- WMoO<sub>6</sub> in No. 99: HSE06 theoretical width of the largest electronic gap close to E<sub>F</sub> 1.201 eV, theoretical HOMO-LUMO gap 1.201 eV
- rutile VO2 in P42/mnm, (100) surface, 6.9 Å film: PBE N(E) within ~0.2 eV of E<sub>F</sub> 0.415 states/eV per atom, spin polarisation of the electronic states near the Fermi level 95.46 %, max. atomic spin moment m<sub>s</sub> 1.486 μB
- In2GaP3 in P3m1, (11-20) surface, 8.1 Å film: PBEsol mean NN distance 2.427 Å, extent of the slab's atomic coordinates along the surface normal 6.795 Å, shortest interatomic contact 2.320 Å
- TiMoSi<sub>4</sub> in No. 13, (001)-oriented surface, 11.8 Å slab: PBE (remark: doubtful: it includes the strain energy of another functional's geometry) surface energy σ 1.78 J m-2
- Al<sub>4</sub>P<sub>3</sub>N in No. 215: PET-OMat-S (machine-learned potential) bulk modulus 99 GPa
- fluorite-type FeSi<sub>2</sub>, (111)-oriented surface, 15.6 Å slab: PBE N(E) within ~0.2 eV of E<sub>F</sub> 0.872 states/eV per atom, max. atomic spin moment m<sub>s</sub> 0.019 μB
- chalcopyrite MgSiAs<sub>2</sub>, Te incorporated on the As sublattice, sublattice concentration 1/16: r2SCAN substitutional energy 1.27 eV
- NbMoS4 in C2/m: PBE (remark: doubtful: it includes the strain energy of another functional's geometry) ΔE<sub>f</sub> -1.00 eV/atom
- Pb<sub>5</sub>S<sub>3</sub>Te<sub>2</sub> in No. 166, (11-20)-oriented surface, 8.6 Å slab: PBEsol theoretical energy gap 1.09 eV
- Ga3Te2Se in C2/m, sheet, 2 layers: HSE06@PBE theoretical energy gap 1.87 eV [measured: Ga3Te2Se (alloy, C2/m): band gap = 1.78 eV (nanostructure, room-temperature photoluminescence)]
- PtTe2 in P-3m1: LDA N(E) within ~0.2 eV of E<sub>F</sub> 0.431 states/eV per atom
- W2MoS4Se2 in Cm: PET-OMat-S+D3(BJ) (machine-learned potential) lowest ω<sub>opt</sub>(Γ) (< 0 if imaginary) 103.1 1/cm
- MoSi2-type Cr<sub>2</sub>Al: r2SCAN N(E) within ~0.2 eV of E<sub>F</sub> 0.771 states/eV per atom, average Fermi velocity 3.059 10⁵ m/s
- Ge2Si in C2/c, (001) surface, 16.2 Å film, hydrogen-capped: PET-MAD-S 1.6 (machine-learned potential) surface energy γ relative to the bulk crystal and gas-phase H<sub>2</sub> 0.307 J m-2
- ZnS in No. 8, neutral S monovacancy (site 4 of 7), supercell of 42 atoms: HSE06@PBE theoretical width of the largest electronic gap close to E<sub>F</sub> 2.847 eV, theoretical HOMO-LUMO gap 2.847 eV [measured: undoped ZnS (sphalerite, F-43m): band gap = 3.54 eV (298 K)]
- Sc3AlN4 in R-3m: PBEsol volume per atom 10.4 A^3/atom